Calculated properties

crystal; space group; case; observed; method; remark; result
Ti10B3C3Si4; P2/m; -; -; PET-MAD-S 1.6 (machine-learned potential); -; "GH 108.7 GPa; VRH Young's modulus 264.9 GPa; highest Γ-point phonon frequency of the simulation cell 685.2 cm^-1; mixing enthalpy with respect to R-3m Ti5C3Si2 and R-3m Ti5B3Si2 -7.025 meV per atom; νH 0.219; vL (polycrystal) 8.443 km/s"
CsNiBr3; P63/mmc; (11-20) surface, 11.1 Å thick layer; -; r2SCAN; -; valence band maximum below the vacuum level 5.80 eV
Ba3SrNb2O9; P-3m1; tin atom occupying a niobium lattice site, 1/4 substitution; -; r2SCAN+D3(BJ)-ATM; -; substitutional energy 6.41 eV
CaPb2Br6; -; isolated sheet; -; N12; -; valence band maximum below the vacuum level 6.84 eV
RuPtNi2Al4; P4mm; (110) surface, 6.4 Å thick layer; -; r2SCAN+rVV10; -; work function 4.86 eV
ZnN4H8Cl2; C2/m; bromine atom occupying a chlorine lattice site, 1/6 substitution; -; HSE06; -; "calculated largest energy gap near the Fermi level 6.050 eV; calculated electronic gap between occupied and empty levels 6.050 eV"
Nb6Mo6Pb2SiGe; R3; -; -; PBEsol; -; "c33 325.6 GPa; c44 113.1 GPa; highest Γ-point phonon frequency of the simulation cell 283.8 cm^-1; mixing enthalpy with respect to R3 Nb3Mo3PbGe and R3 Nb3Mo3PbSi -0.746 meV per atom; νH 0.293; vL (polycrystal) 5.787 km/s"
Ca2MgCu3Sn4; C222; nickel atom occupying a copper lattice site (8-fold site), 1/9 substitution; -; rMS-RPBEl; doubtful: it includes the strain energy of another functional's geometry; substitutional energy 0.05 eV
Co11Cu3; P-6m2; -; -; PBEsol; -; "a-axis length 2.460 Å; unit cell dimension c 28.23 Å"
K2Na2SSe; P4mm; arsenic atom occupying a sulfur lattice site, 1/4 substitution; -; PBEsol; doubtful: differences from other cells or methods may come from unequal k-meshes, smearings or other settings; largest atomic spin magnetic moment 0.532 μ_B
Ni2PTe2; P63/mmc; platinum atom occupying a nickel lattice site, 1/12 substitution; -; r2SCAN+rVV10; -; density of electronic states g(E) within roughly 0.4 eV on either side of the Fermi level 0.516 states/eV per atom
Pu2Ni2Sn; P4/mbm; -; -; optPBE-vdW; not the ground state; net magnetization 2.04 μ_B/atom
PtTeSe4; -; neutral selenium vacancy (next to 2 Pt and 1 Te) in a sheet, 36 atoms per supercell; -; HSEsol; doubtful; valence band maximum below the vacuum level 5.51 eV
Cs3K3H4F2; C2; -; -; PBEsol; -; highest Γ-point phonon frequency of the simulation cell 743.9 cm^-1
In2Ga3N5; Cm; neutral Ga-on-In antisite (site 2 of 2), 30-atom cell; In2Ga3N5 (alloy, P63mc): band gap 2.05 eV (film, optical transmission); WC; -; "calculated largest energy gap near the Fermi level 0.376 eV; calculated electronic gap between occupied and empty levels 0.376 eV"
HgZnO2; R-3m; -; -; r2SCAN; doubtful; directional harmonic mean hole mass ⟨1/mh*⟩⁻¹ 1.265 m_0
zinc-blende ZnPo; -; (110) surface, 15.5 Å thick layer; -; optB86b-vdW; -; valence band maximum below the vacuum level 4.81 eV
MgRh2Zn3Si2; P3m1; bismuth atom occupying a silicon lattice site (site 1 of 2), 1/8 substitution; -; BEEF-vdW; -; substitutional energy 1.83 eV
GaCl; C2/m; sheet, 1 layer; -; HSE06+D3; -; "calculated lowest direct band-gap energy E_dir 1.544 eV; directional harmonic mean hole mass ⟨1/mh*⟩⁻¹ 0.145 m_0"
Cu2Sn2As3Sb; C2; -; -; PET-OMat-S (machine-learned potential); -; "GH 12.49 GPa; VRH Young's modulus 34.85 GPa; highest Γ-point phonon frequency of the simulation cell 232.3 cm^-1; νH 0.395; vL (polycrystal) 3.560 km/s; S-wave velocity of the polycrystalline material 1.481 km/s"
Ga6P2As3Sb; Pmm2; neutral Ga vacancy (site 3 of 4), 24-atom cell; -; r2SCAN; -; "average outward relaxation of the first-neighbor shell around the defect -0.141 Å; maximum host-atom displacement 0.235 Å"
In3BiTe4; I4/mmm; -; -; PBEsol; without LO-TO splitting; highest Γ-point phonon frequency 107 cm^-1
CoAuSn4; -; (10-10)-oriented slab, ~8 Å thick ({211} of the parent cubic lattice), outermost Sn replaced by Bi; -; PBEsol; doubtful: a label or description may not fit the structure that was computed; density of electronic states g(E) within roughly 0.2 eV on either side of the Fermi level 0.529 states/eV per atom
Te2SeO7; Pmn21; sheet, 2 layers; -; rVV10; -; CBM effective mass 1.38 m_0